DFT results

| compound | symmetry | system | functional | remark | result | experiment |
|---|---|---|---|---|---|---|
| Mg2Sn2PAs3 | Pm | - | DFT-r2SCAN | - | density 4.170 g/cm³; mean distance to the nearest neighbour 2.555 Å; lattice constant a 7.302 Å; lattice constant b 8.525 Å; lattice constant c 7.322 Å; β of the conventional cell 108.8 ° | - |
| rhombohedral lithium azide | R-3m, rhombohedral | - | HSEsol | - | computed smallest direct gap 5.409 eV | - |
| rhombohedral Sc2Y2GaAs5 | R-3m, rhombohedral | - | r2SCAN+SOC | doubtful: it includes the strain energy of another functional's geometry | formation energy -1.3 eV per atom | - |
| tetragonal Rb2GeBr4 | I4/mmm, tetragonal | - | WC | - | volume 36 Å³ per atom | - |
| WSi8 | I4/mmm | - | DFT-HSE06 | - | volume 14 Å³ per atom | - |
| β-acetonitrile (methyl cyanide) | - | at 2 gigapascals | PBEsol+D3(BJ) | - | computed band gap 5.4 eV | - |
| tetragonal CsCuC2 | P42/mmc, tetragonal | - | BLYP+D3(BJ) | - | volume 28 Å³ per atom | - |
| monoclinic C3H6NSb | C2/c, monoclinic | at 2 gigapascals | HSE06+D3(BJ) | - | volume 10 Å³ per atom | C3H6NSb (C2/c) at ambient pressure: volume 12.48 Å³/atom (173 K, diffraction) |